DFT results

1. rhombohedral NaNbO3 [R3c]: vdW-DF2 average volume per atom 12.8 Å³/atom [experimental value: volume 11.93 Å³/atom (84 K, diffraction)]
2. BiMn3F12 [Im-3m]: PBE+U average volume per atom 17.0 Å³/atom
3. MnSb [P63/mmc], at p = 7.5 GPa: DFT (LDA) average volume per atom 16.5 Å³/atom
4. SnGe13 [Cm], -2% biaxial strain in the (010) plane: GFN1-xTB (tight binding) average volume per atom 24.3 Å³/atom
5. HfZrNbN3 [Imm2]: DFT-PBE average volume per atom 11.6 Å³/atom
6. WC-type MoN, -2% strain applied along the [1-100] axis: DFT-PBE average volume per atom 10.0 Å³/atom [experimental value: unstrained MoN (P63mc): volume 10.01 Å³/atom (diffraction)]
7. HfCo2PdSi4 [Pm], (010) in-plane biaxial strain of -0.75%: DFT-r2SCAN average volume per atom 13.5 Å³/atom
8. BaSrHf2O6 [Pmm2], at p = 3 GPa: PET-OMat-S (machine-learned potential) average volume per atom 14.2 Å³/atom